Simulation summary

[PBEsol] W2CoIr3 [R-3m, no. 166] (remark: not the ground state): net moment = 0.2 μB/atom
[PBEsol+SOC] TiCu3 [Pm-3m, no. 221]: net moment = 0.2 μB/atom
[PBEsol] Cr2Pt4NiPd [I4/mmm, no. 139]: net moment = 0.6 μB/atom
[PBEsol] Cu3AlNi2O6 [C2/m, no. 12] (remark: doubtful: it relaxed to a cell whose proportions differ from the given one's by over 8%): net moment = 0.2 μB/atom
[HSE06] MnFeB2 [Amm2, no. 38], (001) biaxial strain, ε = +4.5%: net moment = 1.4 μB/atom; vs measured: unstrained MnFeB2 (alloy, Pnma): saturation moment per atom 0.6816 μB (magnetometry)
[HSE06] SrCoF6 [R-3m, no. 166], +1.5% [1-100] uniaxial strain (remark: doubtful: a missing or small moment may come from starting with too little spin, or none): net moment = 0.1 μB/atom
[BLYP] LiCo2GaO4 [I-42m, no. 121] (remark: not the ground state): net moment = 0.8 μB/atom
[HSE06] Ni2PtCo [P4/mmm] (remark: doubtful: the cell isn't fully relaxed): net moment = 1.1 μB/atom
[r²SCAN] Mn2CdZnO4 [I-42m, no. 121], keeping the Mg2CdZnO4 lattice: net moment = 1.2 μB/atom
[PBEsol] MnHfBr6 [R-3, no. 148]: net moment = 0.0 μB/atom
[HSEsol] KLa2RuO6 [C2/m, no. 12] (remark: not the ground state): net moment = 0.3 μB/atom
[OFR2] CoPdPt2N [P4/mmm, no. 123], keeping the CoPdNi2N lattice: net moment = 0.4 μB/atom